Computed values

LiMnS2 (space group Pnnm) was studied in r2SCAN, where its V/N equals 16.3 Å³/atom.
Within r2SCAN+rVV10, Cu2TeS3 (space group Cc) is found to have a V/N of 19.8 Å³/atom.
Within r2SCAN+rVV10, K2NaCl3 (space group P-3m1) is found to have a V/N of 27.2 Å³/atom.
Within r2SCAN, B2O3 (space group Fdd2) is found to have a V/N of 12.1 Å³/atom. Experimentally, B2O3 (P3121) has a volume of 9.05 Å³/atom (diffraction).
KPO3 (space group R3m) was studied in HSE06, where its V/N equals 18.2 Å³/atom. As measured, KPO3 (Pnma) has a volume of 17.11 Å³/atom (diffraction).
cubic Os2TaGa (space group Fm-3m, No. 225) was studied in r2SCAN+rVV10, where its V/N equals 14.8 Å³/atom.
hexagonal Mg2InN (space group P63/mmc, No. 194) was studied in r2SCAN, where its V/N equals 17.0 Å³/atom.
triclinic Ca5P8 (space group P-1, No. 2) was studied in r2SCAN+rVV10, where its V/N equals 22.2 Å³/atom.